DFT results

PET-MAD-S 1.6 (machine-learned potential) gives HfNb2Mo (P4/mmm) a volume of 18.5 Å³ per atom.

PBEsol gives Rb4OBr2 (I4/mmm) a volume of 35.6 Å³ per atom. As measured, it has a volume of 36.52 Å³/atom (diffraction).